DFT results

crystal	space group	system	measured	functional	remark	result
PdSe2	Pa-3	-	-	rev-vdW-DF2	doubtful: it includes the strain energy of another functional's geometry	enthalpy of formation -0.25 eV/atom
zircon DyVO<sub>4</sub>	-	-	ordered moment 9 μB (for Dy, 1.85 K)	HSEsol	-	largest on-site spin moment 4.920 μB
(1 0 0)-oriented monoclinic AlNbO<sub>4</sub> surface	-	17.4 Å thick film	-	HSE06@PBE	-	calculated minimum vertical band gap 5.325 eV
ZrTi<sub>2</sub>O	#65	-	-	DFT (PBE)	-	cell volume per atom 15.0 A^3/atom
WMoSi4	C2/m	(100) surface, 7.8 Å film	-	DFT (PBE)	-	density of states within about 0.2 eV of the Fermi energy 0.518 states/eV per atom
Sb<sub>2</sub>GaP<sub>2</sub>As	#8	-	-	PET-OMat-S+D3(BJ) (machine-learned potential)	-	cell volume per atom 26.7 A^3/atom
Mg<sub>2</sub>Zn<sub>2</sub>S<sub>3</sub>Se	#156	neutral vacancy on the selenium sublattice, 32-atom supercell	-	DFT (PBE)	-	calculated max. energy gap near E<sub>F</sub> 1.855 eV; calculated energy separation between the highest filled and lowest empty states 1.855 eV
In<sub>2</sub>Ga<sub>4</sub>P<sub>5</sub>As	#6	neutral gallium on the indium site (next to 2 As and 2 P), vs. pure elements, 24 atoms/cell	-	PET-OMat-S (machine-learned potential)	-	formation enthalpy -0.44 eV
W2SeTe3	Pm	sheet, 3 layers	-	optB88-vdW	doubtful	work function φ 4.53 eV
Ga4As3N	P-43m	Se substituting for As, 1 in 12	-	DFT-LDA	-	density of states within about 0.4 eV of the Fermi energy 0.081 states/eV per atom
InAlPAs	P3m1	(11-20) surface, 8.2 Å film	-	HSE06@PBE	-	electron affinity χ 3.58 eV
SnGeO<sub>4</sub>	#109	neutral vacancy on the oxygen sublattice (next to 2 Ge and 1 Sn), vs. pure elements, 36 atoms/cell	-	PBE+D3(BJ)	doubtful: it includes the strain energy of another functional's geometry	formation enthalpy 3.66 eV
Sn<sub>2</sub>SiGe<sub>3</sub>	#156	neutral germanium on the silicon site, 24-atom supercell	-	DFT (PBEsol)	-	density of states within about 0.4 eV of the Fermi energy 0.087 states/eV per atom
Ni4As3Sb	Pmm2	-	-	DFT (PBE)	-	a 3.728 Å; b lattice parameter 5.073 Å; c 6.489 Å; density 7.866 g/cm³; average distance from each atom to its closest neighbor 2.463 Å; mean separation ⟨d⟩ between antimony and its 6 closest neighbors 2.569 Å
(0 0 1)-oriented CaSnO<sub>3</sub> surface	#62	5.6 Å thick film	-	PET-OMat-S+D3(BJ) (machine-learned potential)	-	surface energy 1.36 J/m²
Pd<sub>3</sub>Pt<sub>3</sub>Si<sub>2</sub>Ge	#6	-	-	DFT (PBEsol)	-	cell volume per atom 14.4 A^3/atom
Sn<sub>2</sub>GeSi<sub>3</sub>N<sub>8</sub>	#6	-	-	DFT (PBE)	-	mean separation ⟨d⟩ between tin and its 4 closest neighbors 2.034 Å
(0 0 1)-oriented InGaBi<sub>2</sub> surface	#115	14.2 Å thick film	-	DFT-LDA	-	calculated E<sub>g</sub> 0.00 eV
(1 0 0)-oriented NiSi surface	#59	5.9 Å thick film	NiSi (Pnma): work function 4.82 eV	DFT (PBEsol)	-	work function φ 4.97 eV
willemite-II Si<sub>3</sub>N<sub>4</sub>	-	germanium substituting for nitrogen, 1 out of 16	-	DFT (PBEsol)	-	substitutional energy 6.91 eV
wurtzite InN	P63mc	Ga substituting for In, 1 in 18	-	DFT (PBEsol)	-	substitutional energy -0.92 eV
Mg<sub>2</sub>GeO<sub>4</sub>	#74	neutral vacancy on the oxygen sublattice (site 4 of 4), vs. pure elements, 28 atoms/cell	-	DFT (PBEsol)	-	formation enthalpy 4.39 eV
zinc-blende InAs	F-43m	-	bulk modulus 58 GPa	PET-OMat-S (machine-learned potential)	-	bulk modulus B 49 GPa
CuInP<sub>2</sub>Se<sub>6</sub>	#163	nanosheet, 1 monolayer	-	PBE+D3(BJ)	-	IP 4.99 eV